Ti8Pb (I4/mmm) by hybrid DFT (HSE06) (remark: doubtful: it includes the strain energy of another functional's geometry) → formation enthalpy -0.03 eV/atom
AlCu3Ir4 (I4/mmm) by DFT (PBEsol) → density of electronic states g(E) within roughly 0.2 eV on either side of the Fermi level 1.343 states/eV per atom, Voigt–Reuss–Hill shear modulus 87.37 GPa, aggregate Young's modulus Y (VRH) 235.9 GPa, elastic modulus C11 432.0 GPa, elastic modulus C12 116.2 GPa, elastic modulus C13 240.6 GPa
AsAuZn (P-43m) by SCAN+rVV10 (remark: doubtful: it includes the strain energy of another functional's geometry) → ΔE relative to the F-43m configuration 51.89 meV per atom
Al2Be8CoIr (P-4m2), +1% uniaxial strain along [100] by DFT (r2SCAN) → cell volume per atom 9.2 Å³/atom
Bi2GeTe4 (R-3m), +2% biaxial strain in the (10-10) plane by TASK → harmonic mean of the directional hole effective masses 0.342 m_0
NbPb2TaY2 (P-4m2) by DFT (r2SCAN) → formation enthalpy -0.31 eV/atom
Ba2MoNbO6 (Fm-3m) by MACE-MPA-0 (machine-learned potential) (remark: not the ground state) → cell volume per atom 14.6 Å³/atom
Ir2NpSi2 (P4/nmm), +0.75% uniaxial strain along [001] by DFT (PBEsol) (remark: not the ground state) → density of electronic states g(E) within roughly 0.2 eV on either side of the Fermi level 1.870 states/eV per atom, spin polarization ratio near the Fermi energy 74.46 %, maximum local spin moment 3.307 μ_B, strain energy per atom 0.623 meV per atom, uniaxial stress (tension positive) 1.524 GPa
Ni2B (I4/mcm) by DFT (PBEsol) → cell volume per atom 8.5 Å³/atom [experimental value: volume = 8.82 Å³/atom (diffraction)]
N2O3VZr4 (R-3m) by DFT (r2SCAN) (remark: doubtful) → spin polarization ratio near the Fermi energy -8.29 %
MnNi5RhTa (Pmmm) by DFT (r2SCAN) → density of electronic states g(E) within roughly 0.2 eV on either side of the Fermi level 0.656 states/eV per atom, spin polarization ratio near the Fermi energy -37.42 %, maximum local spin moment 3.817 μ_B
Cd4SeTe3 (P3m1) by HSE12 → calculated E_g^dir 1.487 eV
MgO6Ta2 (C2/m) by hybrid DFT (HSE06) → lowest photon energy hν with α ≥ 10 μm⁻¹ 6.317 eV, 589 nm reflectivity 10.97 %, refractive index at 589 nm 1.991, optical constant k at λ = 589 nm 0.000, refractive index at 193 nm 2.905, optical constant k at λ = 193 nm 0.238 [experimental value: MgO6Ta2 (P42/mnm): refractive index = 2.18 (along c, direct focusing in a polarizing microscope)]
PtTaF6 (C2/m) by r2SCAN+rVV10 (remark: doubtful: two programs disagree under rev-vdW-DF2) → a 8.089 Å
Ga2La (P6/mmm), +1% uniaxial strain along [1-100] by HISS → cell volume per atom 24.0 Å³/atom [experimental value: unstrained Ga2La (P6/mmm): volume = 23.71 Å³/atom (diffraction)]
HgTi2Zr2 (Cmmm) by hybrid DFT (HSE06) → cell volume per atom 20.2 Å³/atom
La4BiS7 (P-4m2) by DFT (PBEsol) → formation enthalpy -1.81 eV/atom
V2PtNi3 (P4/mmm) by hybrid DFT (HSE06) → density of electronic states g(E) within roughly 0.2 eV on either side of the Fermi level 0.704 states/eV per atom, Voigt–Reuss–Hill shear modulus 77.27 GPa, aggregate Young's modulus Y (VRH) 208.9 GPa, elastic modulus C11 426.4 GPa, elastic modulus C12 127.6 GPa, elastic modulus C13 170.1 GPa
monoclinic NbO4Y by DFT (r2SCAN) → cell volume per atom 12.3 Å³/atom [experimental value: volume = 12.22 Å³/atom (diffraction)]
As2Na2Th (P-3m1) by DFT (PBEsol) → Voigt–Reuss–Hill shear modulus 27.76 GPa, aggregate Young's modulus Y (VRH) 69.02 GPa, elastic modulus C11 95.72 GPa, elastic modulus C12 29.06 GPa, elastic modulus C13 27.56 GPa
Al6OsReU4 (P-3m1), +1.5% uniaxial strain along [0001] by PET-OMat-S (machine-learned potential) → cell volume per atom 18.3 Å³/atom
IrNi3Si4Zr2 (P-4m2) by DFT (r2SCAN) → density of electronic states g(E) within roughly 0.2 eV on either side of the Fermi level 0.352 states/eV per atom
Al4Co4MoNbTi2 (Cm) by SevenNet-l3i5 (machine-learned potential) → Voigt–Reuss–Hill shear modulus 32.95 GPa, aggregate Young's modulus Y (VRH) 92.31 GPa, Poisson's ratio (Voigt–Reuss–Hill average) 0.401, longitudinal sound speed in the polycrystalline material 5.610 km/s, v_t (polycrystal) 2.282 km/s, Debye temperature derived from elastic moduli 321.1 K
BiCa2MnO6 (C2/m), -0.8% uniaxial strain along [010] by hybrid DFT (HSE06) → maximum local spin moment 3.162 μ_B